DFT results

crystal  symmetry  method  V/N [Å^3/atom]  measured
ScFeNa2O4  R-3m, #166  r2SCAN+U  11.1  -
CrCl2  Pnnm  r2SCAN+U  23.5  volume = 22.88 Å³/atom (diffraction)
PdCs4Br2  Cmmm, #65  r2SCAN+rVV10  53.5  -
LiGe2N3  Imm2  DFT-r2SCAN  11.0  -
Te2SO7  Pmn21, #31  DFT-r2SCAN  14.8  volume = 14.33 Å³/atom (diffraction)
CoCsO2  Cc, #9  DFT-r2SCAN  17.9  -
Zn2BPS6  C2  HSEsol  19.1  -
Li3K3P2  R-3m, #166  LAK  26.2  -
RbCsO  P4/nmm, #129  r2SCAN+rVV10  26.1  -
ZrThCl8  I-4, #82  r2SCAN+rVV10  24.3  -
Cs2AgMnTe4  I-4m2  r2SCAN+rVV10  35.4  -
Hg2TlF3  P4/nmm, #129  DFT-PBE  21.8  -